MgW2 (Fd-3m) was studied in PW91, where its density of electronic states g(E) within roughly 0.2 eV on either side of the Fermi level equals 1.025 states/eV per atom, its Hill-averaged shear modulus G_H equals 66.92 GPa, its Young's modulus E in the Hill approximation equals 177.7 GPa, its second-order elastic constant C11 equals 236.3 GPa, its second-order elastic constant C12 equals 139.1 GPa and its second-order elastic constant C44 equals 82.91 GPa. Mg3Cu2O4Cl2 (I4/mmm, tetragonal) (P = 3 GPa) was studied in DFT-LDA, where its density of electronic states g(E) within roughly 0.4 eV on either side of the Fermi level equals 0.144 states/eV per atom. Within SevenNet-0 (machine-learned potential), orthorhombic MgSiN2 (Pna21) (+2% uniaxial strain along [100], other dimensions held) is found to have an energy difference ΔE with respect to the unstrained lattice of 3.927 meV/atom and a uniaxial stress (tension positive) of 5.732 GPa. Within r2SCAN+D3(BJ), In3GaTe2Se2 (P3m1, trigonal) is found to have a hole effective mass (harmonic mean over directions) of 0.261 m₀. CaFeOS (Cmc21) (at 8 GPa) was studied in DFT (PBE), where its lattice parameter a equals 3.657 Å, its unit-cell parameter b equals 6.354 Å, its lattice parameter c equals 10.56 Å, its calculated density equals 3.898 g/cm3, its average nearest-neighbour interatomic distance equals 2.033 Å and its minimum first-shell distance around S equals 2.205 Å. Se3Cl2 (P21/c, monoclinic) was studied in optB88-vdW, where its calculated VBM–CBM gap equals 1.52 eV. Within DFT (PBEsol), PdCoSi2 (Pmn21, orthorhombic) is found to have a density of electronic states g(E) within roughly 0.2 eV on either side of the Fermi level of 0.328 states/eV per atom. Within r2SCAN meta-GGA, LiPb2ReO6 (Fm-3m, cubic) is found to have a calculated density of 9.409 g/cm3, an average nearest-neighbour interatomic distance of 2.081 Å, a lattice parameter a of 7.919 Å and an average Pb-site bond length (12 nearest neighbors) of 2.802 Å. Within DFT-LDA, cadmium (Cd) (R-3m, rhombohedral) (remark: doubtful: it includes the strain energy of another functional's geometry) is found to have a structural energy difference ΔE relative to the hcp phase of 18.54 meV/atom. WZ gallium arsenide (-0.8% [1-100] uniaxial strain) was studied in Tersoff (force field), where its energy difference ΔE with respect to the unstrained lattice equals 0.464 meV/atom and its uniaxial stress (tension positive) equals -0.823 GPa. Fe4Ni (R-3m) was studied in DFT (PBE), where its maximum atom-resolved spin moment equals 2.588 μ_B. Within DFT (PBE), LaRu3Si2 (P6/mmm, hexagonal) (biaxially strained by +1.5% in the (0001) plane) is found to have a density of electronic states g(E) within roughly 0.2 eV on either side of the Fermi level of 0.822 states/eV per atom, an energy difference ΔE with respect to the unstrained lattice of 3.489 meV/atom and a direction-averaged in-plane stress σ_ip (positive for tension) of 1.632 GPa. K5AgS3 (P-62m) was studied in DFT (PBEsol) (remark: without LO-TO splitting), where its ω_max(Γ) equals 259 cm^-1. Within DFT-LDA, a sheet of Mo2SSe3 (+1.6% biaxial strain in its plane) is found to have an energy difference ΔE with respect to the unstrained lattice of 7.216 meV/atom and an average in-plane stress σ_2D (+ tensile, − compressive) of 2.305 N/m. Within HSE06 hybrid DFT, GeBi2Sb2I2 (R-3m, rhombohedral) is found to have a calculated lowest direct bandgap of 0.429 eV. Within DFT (PBEsol), Sc3YAl2N6 (Cm, monoclinic) is found to have a calculated lowest direct bandgap of 2.496 eV. Na2Pb2Cl3I3 (P-4m2, tetragonal) (P = 0.5 GPa) was studied in PBEsol+D3(BJ), where its calculated lowest direct bandgap equals 2.055 eV. Within DFT-LDA, TiW (Cmmm) is found to have a frequency of the lowest Γ-point optical mode (negative values denote imaginary frequencies) of 160.3 cm^-1. Within DFT (PBE), Ba2TiTaO6 (P4/mmm, tetragonal) (biaxially strained by -1% in the (001) plane) is found to have a lattice parameter a of 4.038 Å, a lattice parameter c of 8.240 Å, a calculated density of 7.407 g/cm3, an average nearest-neighbour interatomic distance of 2.178 Å, a minimum first-shell distance around Ta of 2.019 Å and a maximum distance from Ta to its first-shell neighbors of 2.027 Å. Within DFT (PBEsol), V2SeS (C2/m, monoclinic) (-2.25% uniaxial deformation along [010], cell otherwise fixed) is found to have a density of electronic states g(E) within roughly 0.2 eV on either side of the Fermi level of 0.973 states/eV per atom, an energy difference ΔE with respect to the unstrained lattice of 5.279 meV/atom and a uniaxial stress (tension positive) of -5.231 GPa. zinc oxide (ZnO) was studied in DFT (PBEsol) (remark: without LO-TO splitting), where its ω_max(Γ) equals 531 cm^-1. When it is measured, the highest zone-centre phonon is 551.7 cm⁻¹ (single crystal, 10 K, inelastic neutron scattering). La2Bi (I4/mmm) (+1.5% biaxial strain in the (001) plane) was studied in MACE-MPA-0 (machine-learned potential), where its volume equals 35.1 Å³ per atom. Within rigid-ion Morse (force field), BaCu2O2 (I41/amd, tetragonal) (biaxially strained by -3% in the (100) plane) is found to have a volume of 15.4 Å³ per atom. Experimentally, unstrained BaCu2O2 (I41/amd) has a volume of 16.48 Å³/atom (diffraction). In3GaSe3S (P3m1, trigonal) (biaxially strained by -3% in the (0001) plane) was studied in HSEsol, where its calculated lowest direct bandgap equals 1.723 eV.